DFT results

1. Bi2S4Sr3Te2 (R-3m): r2SCAN+rVV10 bulk modulus 38 GPa
2. Al2Se6Zn3 (C2): r2SCAN+rVV10, with faces that a learned potential relaxed and DFT didn't formation energy of a 5 nm particle, from slabs that a learned potential relaxed and DFT didn't -0.768 eV per atom
3. H3La2O9Sb3 (Pnma): r²SCAN electronic permittivity by r2SCAN 4.14
4. AlBa2Ge2 (C2/m): r²SCAN bulk modulus 23 GPa
5. (210)-oriented GeIrY surface (Pnma): r2SCAN+rVV10 surface energy 1.81 J/m2
6. Y2(SO4)3 (yttrium sulfate) (R-3c): HSE theoretical least direct gap 7.78 eV
7. Al4BaPd (Pmma): r²SCAN density 4.43 g/cm³, energy above competing phases 32 meV/atom, cohesive energy 3.90 eV/atom, states at Fermi level 0.26 per eV per atom
8. (111)-oriented L12-ordered CoNi3 surface: r²SCAN surface energy 2.13 J/m2
9. K2Se3Sn (P21/c): HSE theoretical least direct gap 2.58 eV, theoretical band gap with spin-orbit coupling 2.52 eV, density 3.27 g/cm³, energy above competing phases -18 meV/atom [expt.: K2Se3Sn (triclinic, P-1): density = 3.53 g/cm³ (single crystal, calculated from X-ray cell)]
10. (11-20)-oriented Nb5W3 surface (R-3m): r²SCAN surface energy 2.69 J/m2
11. Y4CN (Imma), (110) surface: r2SCAN+rVV10 surface energy 1.11 J/m2
12. Ca2IrLa (Cmcm): r²SCAN theoretical band gap 0.00 eV
13. ordered Cd0.8Zn0.2Te (I-4m2): r2SCAN+rVV10 theoretical band gap 1.23 eV [expt.: Cd0.8Zn0.2Te (alloy, F-43m): band gap = 1.57 eV (300 K, optical transmission cut-on)]
14. AlO6Sc3 (R-3), neutral O vacancy defect (Vac_O), O-rich: r2SCANh formation energy 7.09 eV
15. Ag2S3SiTeZn (P1): r2SCAN+rVV10 shear modulus 18 GPa, Young's modulus 48 GPa
16. (0001)-oriented Ca2Mg2Zn15 surface (R-3m): r²SCAN adsorption energy of whole N2 in r2SCAN -0.24 eV
17. Bi24O41V2 (P222): r²SCAN magnetic moment 0.00 μB/atom
18. monoclinic germanium phosphide (C2/m), interstitial Ca (Ca_i): the study of a defect (r2SCAN+rVV10, against HSE06's band edges) defect's formation energy in mid-gap, under the growth that favours it 2.40 eV, interstitial's formation energy in mid-gap, from its element -0.54 eV
19. Cu6Si2Sr (P4/mmm): r²SCAN magnetic moment 0.00 μB/atom
20. AgGaTe3Zn (Cm): an optimally tuned hybrid (PBE-based) tuned share of exact exchange at short range 29.8 %, spread of the Wannier function that it's tuned on 3.25 Å²
21. (101)-oriented GeIrMg surface (Pnma): r²SCAN adsorption energy of H by r2SCAN -0.86 eV, adsorption energy of CO by r2SCAN -2.139 eV, adsorption energy of H less that of CO by r2SCAN 1.28 eV
22. AsInSeZn (Pmn21): HSE theoretical least direct gap 1.03 eV, theoretical band gap with spin-orbit coupling 0.98 eV
23. Ho6FeSb2 (P-62m): r²SCAN (remark: 4f moments left out; the magnetic order is undecided) magnetic moment 0.02 μB/atom
24. wurtzite zinc oxide: r²SCAN bulk modulus 150 GPa [expt.: bulk modulus = 142.56 GPa (wurtzite, single crystal, 298 K, adiabatic, Hill average, ultrasonic pulse)]